First-principles data

tetragonal LaRhAu2 (I4/mmm)
functional: DFT-PBEsol
elastic tensor component C13: 100.6 GPa
elastic tensor component C33: 178.4 GPa
elastic tensor component C44: 49.52 GPa
Voigt-Reuss-Hill Poisson ratio ν_VRH: 0.373

trigonal KMgSbCl6 (P312)
functional: r2SCAN+D3(BJ)-ATM
calculated bandgap energy: 3.73 eV

rock-salt lead selenide (Fm-3m), -2.4% (110) biaxial strain
functional: PET-OMAD-S (machine-learned potential)
wavenumber of the lowest-lying optical phonon at the Brillouin zone centre (negative if imaginary): 44.97 cm⁻¹

monoclinic Ca2Ti2SnSiO10 (C2), +1.5% (010) biaxial strain
functional: DFT-PBEsol
mean atomic volume: 12.6 Å³ per atom

monoclinic B3AsPSb (Cm)
functional: OFR2
mean atomic volume: 14.3 Å³ per atom

tetragonal ZrHfSn (P4/nmm)
functional: DFT-PBEsol
ΔE_f: -0.46 eV atom⁻¹

vanadium aluminum carbide MAX phase (P63/mmc), +3% uniaxial deformation along [1-100]
functional: DFT-PBEsol
wavenumber of the lowest-lying optical phonon at the Brillouin zone centre (negative if imaginary): 109.7 cm⁻¹

Cr2MoVN4 (P3m1)
functional: DFT (r2SCAN)
a-axis lattice constant: 2.760 Å
lattice constant c: 10.53 Å
mass per unit volume: 7.340 g/cc
mean nearest-neighbor separation: 2.055 Å
min. N–1NN distance: 2.027 Å
longest N bond length in the first coordination shell: 2.125 Å

cubic TaMn4Rh (F-43m)
functional: MS0
mean atomic volume: 11.9 Å³ per atom

LaHf2Al4 (I4/mmm), on the lattice of LaNb2Al4
functional: hybrid DFT (HSE06)
DOS near E_F (about ±0.2 eV): 0.642 states/eV per atom

tetragonal Na2Bi2O2SSe (P4mm)
functional: hybrid DFT (HSE06)
calculated minimum vertical band gap: 2.084 eV

HfTi2Hg3 (P4/mmm)
functional: PBEsol+DMFT
largest paramagnetic-state d-shell local moment at long times: 0.466 μB
highest instantaneous on-site magnetic moment of the d electrons: 1.814 μB
mass enhancement factor: 1.330

L12 AgCu3 (Pm-3m)
functional: hybrid DFT (HSE06)
mean atomic volume: 13.5 Å³ per atom

cubic NiAl2 (Fm-3m)
functional: MACE-MPA-0 (machine-learned potential)
frequency of the highest optical mode at Γ in the computed cell: 313.5 cm⁻¹

rhombohedral In2Ga3AsSb4 (R3m)
functional: PBE0
calculated bandgap energy: 0.76 eV

monoclinic K3RbAu2P2 (Pm)
functional: AK13
calculated bandgap energy: 1.91 eV

tetragonal Ti4Cu (I4/mmm)
functional: r2SCAN+SOC
ΔE_f: -0.04 eV atom⁻¹

trigonal InGa3P2Sb2 (P3m1), +1.5% (0001) biaxial strain
functional: DFT (r2SCAN)
DOS near E_F (about ±0.2 eV): 0.033 states/eV per atom
elastic strain energy: 5.078 meV atom⁻¹
mean in-plane stress σ_∥ (positive = tensile): 2.038 GPa

cubic Pb2AlTaO6 (Fm-3m), P = 4.5 GPa
functional: GAM
remark: without LO-TO splitting
highest Γ-point phonon frequency: 793 cm⁻¹

tetragonal Mo2Ir (I4/mmm)
functional: DFT-PBEsol
mean atomic volume: 15.0 Å³ per atom

post-perovskite magnesium metagermanate (Cmcm), (100) plane strained biaxially by +1%, remaining dimensions unchanged
functional: DFT (r2SCAN)
wavenumber of the lowest-lying optical phonon at the Brillouin zone centre (negative if imaginary): 105.2 cm⁻¹
one-third of the trace of the high-frequency dielectric tensor: 3.669
orientationally averaged refractive index in the long-wavelength limit: 1.915
observed: unstrained MgGeO3 (phase not stated): refractive index 1.755 (at 589 nm, middle principal value)

cubic Au4Pb4Bi3Sb (P-43m)
functional: hybrid DFT (HSE06)
bulk modulus B_0: 64 GPa

orthorhombic Mg2GeZnO4 (Pmm2)
functional: r2SCAN+rVV10
direction-averaged hole mass m_h (harmonic mean): 0.780 m_0

SrZnAsI (R-3m)
functional: rVV10
remark: without LO-TO splitting
highest Γ-point phonon frequency: 189 cm⁻¹

Ta2GaC MAX phase, +2.4% uniaxial deformation along [1-100]
functional: DFT-PBEsol
mean atomic volume: 14.1 Å³ per atom

orthorhombic SrSiAsP (I212121)
functional: HISS
direction-averaged hole mass m_h (harmonic mean): 0.353 m_0
isotropic shear modulus μ (Hill approximation): 24.26 GPa
VRH Young's modulus: 63.80 GPa
frequency of the highest optical mode at Γ in the computed cell: 506.6 cm⁻¹
ΔH_mix relative to SrSiAs2 (I-42d) and SrSiP2 (I-42d): 6.533 meV atom⁻¹
Voigt-Reuss-Hill Poisson ratio ν_VRH: 0.315

orthorhombic HfMo3CN3 (Amm2)
functional: SevenNet-l3i5 (machine-learned potential)
remark: doubtful: it relaxed to a cell whose proportions differ from the given one's by over 8%
ΔE_f: -0.52 eV atom⁻¹

stannite copper manganese tin sulfide (I-42m), +0.5% (110) biaxial strain
functional: DFT (r2SCAN)
magnetic moment per atom: 0.62 μ_B/atom
observed: unstrained Cu2MnSnS4 (I-42m): saturation moment per atom 0.5875 μB (in a saturating field, 1.4 K, vibrating-sample magnetometry)

rhombohedral Zr2V3Ir (R-3m)
functional: DFT (r2SCAN)
a-axis lattice constant: 5.183 Å
lattice constant c: 12.77 Å
mass per unit volume: 8.844 g/cc
mean nearest-neighbor separation: 2.742 Å

A15 Mo3Ga
functional: DFT (LDA)
ΔE_f: -0.21 eV atom⁻¹
observed: formation enthalpy -66.4 kJ/mol, or -0.172 eV/atom (powder, high-temperature direct synthesis calorimetry)

monoclinic Be2HgZnSe4 (Cm), [100]–[010] shear strain: +3.6%
functional: DFT (r2SCAN)
static dielectric constant ε_0: 11.3

hexagonal SrHgSn (P63mc), -1% uniaxial deformation along [0001]
functional: PET-MAD-S 1.6 (machine-learned potential)
wavenumber of the lowest-lying optical phonon at the Brillouin zone centre (negative if imaginary): 54.31 cm⁻¹